Computed values

BaPtSi3 (I4mm), (100) slab, 6.6 Å film by GAM → vacuum work function 3.48 eV
Mg2YCu2Ge2 (R-3m), As substituting for Ge, 1 in 14 by PBEsol (remark: doubtful) → energy of substitution 0.03 eV
CaIrIn4 (Pmma), (001) slab, 14.9 Å film by r2SCAN → surface energy σ 0.94 J m⁻²
Zr2MoRh (Fm-3m), (110) slab, 6.9 Å film by r2SCAN → mean nearest-neighbour (NN) spacing 2.791 Å, slab thickness between the outermost nuclei 4.618 Å, separation of the closest pair of atoms 2.714 Å
YGe (I4_1/amd), (001) slab, 16.0 Å film by r2SCAN → D(E) averaged from about 0.2 eV below to about 0.2 eV above EF 0.663 states/eV per atom
ordered Mg0.25Zn0.75Cu (P4/mmm), neutral Zn vacancy (V_{Zn}) (site 3 of 3), 32-atom cell, from the pure elements by BEEF-vdW (remark: doubtful: it includes the strain energy of another functional's geometry) → energy of formation 0.78 eV
Sr2AgBi (Fm-3m), neutral H interstitial (H_{i}), 32-atom cell, from the pure elements by GAM → energy of formation 0.72 eV
Ru2Rh3CoAl6 (I4/mmm), neutral Rh vacancy (V_{Rh}) (14-fold site), 24-atom cell by r2SCAN → D(E) averaged from about 0.4 eV below to about 0.4 eV above EF 0.235 states/eV per atom
ordered Hg0.5Zn0.5S0.5Se0.5 (Pm) by r2SCAN → me* 0.08 m₀
HfMo2N3 (P6_322), (10-10) slab, 13.0 Å film by rMS-RPBEl → D(E) averaged from about 0.2 eV below to about 0.2 eV above EF 0.347 states/eV per atom
BaAl2Ti2O8 (P-3), (10-11) surface, 12.3 Å film by r2SCAN+D3(BJ) → ionization potential 6.71 eV
GeS (P63mc), sheet, 1 layer by HSE06 → calculated band-gap energy 3.25 eV; vs experimental value: GeS (Pnma): band gap = 1.6 eV (nanostructure, 60 layers, absorption edge)
vanadium dioxide (VO2) (Pbca) by WC → maximum site-projected spin moment 1.049 μB
Mg3ScNi4 (P4/mmm), (110) surface, 8.7 Å film by PBEsol → vacuum work function 3.90 eV
magnesium acetylide (MgC2) (P4_2/mnm), (110) slab, 5.5 Å film by r2SCAN+rVV10 → conduction band minimum below the vacuum level 3.10 eV
CaGa4 (C2/m) by HSE06 (remark: doubtful: it includes the strain energy of another functional's geometry) → E_f -0.39 eV/atom